Crystal; Symmetry; System; observed; Functional; Remark; Result
Nb14Al6BC7; No. 176; -; -; DFT-r2SCAN; -; net magnetic moment 0.00 μB/atom
LiNi4Co4Ga3O16; C2; -; -; DFT-r2SCAN; -; volume 9.5 Å³/atom
K3CuO2; No. 92; -; -; DFT-r2SCAN; -; net magnetic moment 0.00 μB/atom
Sr5Bi2Te2; No. 4; -; -; r2SCAN+rVV10; -; "shear modulus 21 GPa; Young's modulus 52 GPa"
Ta2PtAl3; No. 194; -; -; DFT-r2SCAN; -; formation energy -0.70 eV/atom
CdZnSeS; No. 29; -; Cd0.5Zn0.5S0.5Se0.5 (wurtzite, P63mc): band gap 2.43 eV (film, 300 K, optical transmission); r2SCAN+rVV10; -; calculated band gap 1.69 eV
B2 cobalt monosilicide(211) surface; -; -; CoSi (P213): work function 4.87 eV (polycrystal); DFT-r2SCAN; -; work function 4.87 eV
SrScGe(001) surface; No. 139; -; -; DFT-r2SCAN; -; work function 2.29 eV
alpha-PbO2-type stannic oxide; -; N(O) center; -; the study of a defect (r2SCAN+rVV10, against HSE06's band edges); -; defect's formation energy in mid-gap, under the growth that favours it 2.58 eV
CsCu6O8; No. 47; -; -; DFT-r2SCAN; the magnetic order is undecided; "largest atomic moment 0.50 μB; magnetisation 0.02 T; size of the spin polarisation at Fermi level 47 %; lead of parallel spins over the best other order -9 meV per magnetic atom"
Bi3Te4; R-3m; -; -; r2SCAN+rVV10; -; net magnetic moment 0.00 μB/atom
KSc8Co6Te2; No. 123; -; -; DFT-r2SCAN; -; "density 4.81 g/cm³; energy above competing phases 2 meV/atom; cohesive energy 4.44 eV/atom; states at Fermi level 0.34 per eV per atom"
Ra4Nb6O13(001) surface; No. 107; -; -; DFT-r2SCAN; -; surface energy 0.42 J/m2
SrCu2SiS4; No. 152; -; -; DFT-r2SCAN; -; formation energy -1.08 eV/atom
Hf2TiNb4C5; P3m1; -; -; DFT-r2SCAN; -; "density 8.97 g/cm³; energy above competing phases 11 meV/atom; cohesive energy 7.58 eV/atom; states at Fermi level 0.22 per eV per atom"
B4AsP3; No. 121; -; -; r2SCAN+rVV10; -; volume 12.1 Å³/atom
Os2As2TeSe; No. 4; -; -; r2SCAN+rVV10; -; "density 10.83 g/cm³; energy above competing phases 106 meV/atom; cohesive energy 4.91 eV/atom"
ReCl3 (rhenium(III) chloride); No. 166; -; -; DFT-HSE06; -; "calculated least direct gap 1.56 eV; calculated band gap with spin-orbit coupling 1.47 eV"
MoIrB; Pnma; (001) surface; -; DFT-r2SCAN; -; work function 4.31 eV
NaAlSe2(111) surface; No. 9; -; -; DFT-r2SCAN; may be polar; surface energy 0.39 J/m2
AgCuGaAlTe4; No. 82; H(i) center; -; the study of a defect (r2SCAN, against HSE06's band edges); -; defect's formation energy in mid-gap, under the growth that favours it 1.96 eV
Th3MnSi5; No. 189; -; -; DFT-r2SCAN; -; "shear modulus 42 GPa; Young's modulus 111 GPa"
La5RhS4; No. 87; -; -; DFT-r2SCAN; -; "shear modulus 31 GPa; Young's modulus 82 GPa"
In4GeTe3S; No. 205; -; -; r2SCAN+rVV10; -; formation energy -0.43 eV/atom